DFT results

monoclinic SrP3 (space group C2/m, no. 12), 1 GPa / r2SCAN / reflectance (589 nm): 33.44 % / optical constant n at 589 nm: 3.656 / extinction coefficient at 589 nm: 0.541 / optical constant n at 193 nm: 2.079 / extinction coefficient at 193 nm: 2.270
monoclinic Co2Ni (space group C2/m, no. 12) / PBEsol / density of states N(E) averaged over approximately EF ± 0.2 eV: 1.089 states/eV per atom / spin polarization near EF: -72.43 % / maximum local spin moment: 1.651 Bohr magnetons
rhombohedral HgAl4Sb4Te (space group R3m, no. 160) / vdW-DF2 (remark: doubtful: it includes the strain energy of another functional's geometry) / E_f: -0.29 eV/atom
orthorhombic Rh2Pd3Pt3 (space group C222, no. 21) / r2SCAN+SOC / V/N: 14.7 Å³ per atom
orthorhombic C2H6Cl5SeTa (space group Cmc2_1, no. 36), sheared by +2.25% between the [001] and [100] axes / r2SCAN+D3(BJ) (remark: doubtful: the cell may not be fully relaxed) / calculated band-gap energy: 2.51 eV
rhombohedral PtGa2SnO6 (space group R3, no. 146) / r2SCAN / crystal density: 8.143 g/cm3 / average nearest-neighbor distance: 1.973 Å / lattice constant a: 5.262 Å / cell parameter along the c axis: 14.01 Å / average of the 6 shortest interatomic distances from the Ga site: 2.055 Å
monoclinic La8P2Te4SeS (space group C2/m, no. 12) / HSE06 / density of states N(E) averaged over approximately EF ± 0.4 eV: 0.343 states/eV per atom
spinel MgCo2O4 / HSE06 / calculated Eg (direct): 4.139 eV
rhombohedral VPbO2 (space group R-3m, no. 166) / LDA / density of states N(E) averaged over approximately EF ± 0.2 eV: 1.039 states/eV per atom / average vF: 1.943 10⁵ m/s / spin polarization near EF: 91.70 % / maximum local spin moment: 1.686 Bohr magnetons
rhombohedral MoAlO2 (space group R-3m, no. 166) / mBEEF / V/N: 10.9 Å³ per atom
tetragonal ScMnRuGe2 (space group I-4m2, no. 119) / MACE-MPA-0 (machine-learned potential) / G_VRH: 43.80 GPa / polycrystalline Young's modulus (Hill): 117.5 GPa / C11: 150.7 GPa / C12: 117.6 GPa / C13: 93.26 GPa / C33: 207.6 GPa
Sr2Mn3Sb2O2 (space group I4/mmm), no spin / r2SCAN / V/N: 18.0 Å³ per atom
Re2Co2Pd2GaAl (space group P-4m2) / HSE06 (remark: doubtful) / V/N: 13.8 Å³ per atom
monoclinic KOsOBr4 (space group C2/m, no. 12), uniaxially strained by -1.6% along [001] / vdW-DF-cx / density of states N(E) averaged over approximately EF ± 0.2 eV: 0.899 states/eV per atom
triclinic C10H12N2O4 (space group P-1, no. 2) / r2SCAN+D3(BJ)-ATM / V/N: 8.7 Å³ per atom; vs experiment: volume = 9.23 Å³/atom (294 K, diffraction)
TiMnSb (space group P4/nmm) / PBEsol / V/N: 16.7 Å³ per atom
rhombohedral Hf5C3P2 (space group R-3m, no. 166) / r2SCAN / V/N: 14.6 Å³ per atom
monoclinic MoZr5N5 (space group C2/m, no. 12) / PBEsol / E_f: -1.51 eV/atom
trigonal NaScSe2 (space group P3m1, no. 156) / PBEsol / V/N: 24.9 Å³ per atom
triclinic C4H5IN2O (space group P-1, no. 2), 4 GPa / HSE06+D3(BJ) / calculated Eg (direct): 4.544 eV / reciprocal of the direction-averaged inverse hole effective mass: 2.282 m₀
rhombohedral Pd2NiGe4 (space group R-3m, no. 166) / r2SCAN+rVV10 / V/N: 16.2 Å³ per atom
tetragonal Sr2MgHgAs4 (space group I-4m2, no. 119) / PBEsol / V/N: 23.9 Å³ per atom
Sr2Ag2PSb (space group P-6m2) / HSE12 / V/N: 26.1 Å³ per atom
monoclinic Co2NiCu (space group P2_1/m, no. 11), uniaxially strained by -1.5% along [100] / r2SCAN / density of states N(E) averaged over approximately EF ± 0.2 eV: 0.875 states/eV per atom / spin polarization near EF: -66.53 % / maximum local spin moment: 1.944 Bohr magnetons / E(ε) − E(0): 1.841 meV atom⁻¹ / uniaxial normal stress (compression negative): -3.587 GPa
tetragonal Ca2HfO4 (space group I4/mmm, no. 139) / HSE06 / calculated Eg (direct): 5.374 eV / reciprocal of the direction-averaged inverse hole effective mass: 1.359 m₀
Mn2NiGa3 (space group P4/mmm) / LAK / magnetization M: 0.89 Bohr magnetons per atom
tetragonal Zr3As (space group I-4, no. 82) / BEEF-vdW / E_f: -0.71 eV/atom
trigonal CdZnSe2 (space group P3m1, no. 156) / PBEsol+D3(BJ) / reciprocal of the direction-averaged inverse hole effective mass: 0.204 m₀
C15 ZrCr2 (space group Fd-3m), -1.5% biaxial strain in the (111) plane / PBEsol / density of states N(E) averaged over approximately EF ± 0.2 eV: 0.667 states/eV per atom / E(ε) − E(0): 5.215 meV atom⁻¹ / mean in-plane stress σ∥ (positive = tensile): -3.903 GPa
orthorhombic Li2O (space group Pnma, no. 62), biaxial ε∥ = +3%, (100) plane / PBEsol / calculated Eg (direct): 5.048 eV
Ruddlesden-Popper Sr2SnO4 (space group I4/mmm, no. 139) / PBEsol / V/N: 14.8 Å³ per atom
trigonal Ni2PtCu4Al3 (space group P3m1, no. 156) / PBEsol / V/N: 13.7 Å³ per atom